DFT results

According to PBE, hexagonal GaLuO₃ (P6₃/mmc) has a calculated minimum direct energy gap of 0.905 eV. According to PBE, rhombohedral LiWO₃ (R3̄c) has an average DOS within approximately ±0.2 eV of the Fermi level of 0.281 states/eV per atom, a G_Hill of 90.61 GPa, a polycrystalline Young's modulus (Hill) of 224.1 GPa, a stiffness matrix element C11 of 259.9 GPa, a stiffness matrix element C12 of 44.17 GPa and a stiffness matrix element C13 of 107.0 GPa. At the PBE level, tetragonal hafnium(IV) oxide (P4₂/nmc) (remark: without LO-TO splitting) shows a maximum zone-center phonon frequency (no LO-TO splitting) of 652 1/cm. In the lab, HfO2 (P21/c) shows a highest zone-centre phonon of 773 cm⁻¹ (Raman scattering). At the LDA level, PbSi5Ge6 (P3m1) (+3% uniaxial strain along [0001]) shows a calculated energy band gap of 0.00 eV. At the PBEsol level, monoclinic Ta₂Nb₃CN₄ (Cm) shows a unit cell dimension a of 7.652 Å, a unit cell dimension b of 2.949 Å, a length of lattice vector c of 9.976 Å, a theoretical density of 10.96 g/cm3, a mean nearest-neighbour distance of 2.201 Å and a β (conventional cell) of 107.4 degrees. At the PBEsol level, monoclinic CsH₂PO₃Te (Cm) shows an electron band mass of 0.67 mₑ. At the PET-OMat-S (machine-learned potential) level, Li2Pt7Pd7 (Cm) (remark: without LO-TO splitting) shows a maximum zone-center phonon frequency (no LO-TO splitting) of 339 1/cm. According to LDA, orthorhombic Co₃Ni₃Cd₂C₂ (Pmmm) has a calculated energy band gap of 0.00 eV. According to r2SCAN, hexagonal YIr₅ (P6/mmm) has a theoretical density of 16.91 g/cm3, a mean nearest-neighbour distance of 2.697 Å, a unit cell dimension a of 5.250 Å, a length of lattice vector c of 4.319 Å and an average distance from the Y site to its 18 nearest neighbors of 3.276 Å. According to PBE, trigonal Al₂NP (P3m1) has a unit cell dimension a of 3.487 Å, a length of lattice vector c of 5.791 Å, a theoretical density of 2.694 g/cm3, a mean nearest-neighbour distance of 2.037 Å, a minimum first-shell distance around P of 2.259 Å and a distance from phosphorus to the furthest atom in its first coordination sphere of 2.372 Å. According to PBEsol, Fe2CoNi5 (Pmmm) (-0.8% biaxial strain in the (100) plane) has a distance from iron to the furthest atom in its first coordination sphere of 2.474 Å and a relative change in the (100) interplanar spacing of 0.906 %. At the r2SCAN level, tetragonal PtCuAl₄ (P4/mmm) shows an average DOS within approximately ±0.2 eV of the Fermi level of 0.336 states/eV per atom. At the LDA level, ZnCdIn4Se8 (C2) (-1% uniaxial strain along [001]) shows a calculated minimum direct energy gap of 0.826 eV. According to PBEsol, orthorhombic HfZrV₂Si₄ (Pmm2) has a formation enthalpy of -0.51 eV per atom. At the MACE-MPA-0 (machine-learned potential) level, monoclinic LiMgGa₂ (P2/m) shows a G_Hill of 19.36 GPa, a polycrystalline Young's modulus (Hill) of 49.76 GPa, a Hill-averaged Poisson ratio of 0.285, an isotropic aggregate VP of 3.992 km/s, a polycrystalline transverse sound velocity of 2.188 km/s and a Debye temperature ΘD from the average sound velocity of 279.6 K. At the PBE+D3(BJ) level, trigonal PtMoSe₃Te (P3m1) shows a formation enthalpy of -0.24 eV per atom. According to PBE, rhombohedral Li₈CeO₆ (R3̄) has a directional harmonic mean hole mass ⟨1/mh*⟩⁻¹ of 2.221 mₑ. At the PBE level, trigonal ordered Mg₀.₅Hg₀.₅Se (P3m1) shows a cell volume per atom of 28.8 Å3/atom. At the PBEsol level, TaN (P-62m) (-0.75% biaxial strain in the (10-10) plane) shows a cell volume per atom of 11.1 Å3/atom. Experiment gives unstrained TaN (P-62m) a volume of 11.34 Å³/atom (diffraction). At the PBEsol level, cubic PtAg₃ (Pm3̄m) (+2.25% isotropic strain within the (001) plane) (remark: without LO-TO splitting) shows a maximum zone-center phonon frequency (no LO-TO splitting) of 188 1/cm. According to rev-vdW-DF2, SnZnSSe (P-6m2) has a cell volume per atom of 29.8 Å3/atom. At the r2SCAN level, rock-salt NbC (Fm-3m) (remark: without LO-TO splitting) shows a maximum zone-center phonon frequency (no LO-TO splitting) of 512 1/cm. Experimentally, it has a zone-centre TO phonon of 17 THz (zone-centre optical mode, TO and LO not distinguished). According to vdW-DF-C09, orthorhombic ordered Sn₁.₅Ge₀.₅C (Imm2) has an average DOS within approximately ±0.2 eV of the Fermi level of 0.078 states/eV per atom. According to GLLB-SC, monoclinic MgCaCl₄ (P2/m) has an electron band mass of 0.53 mₑ.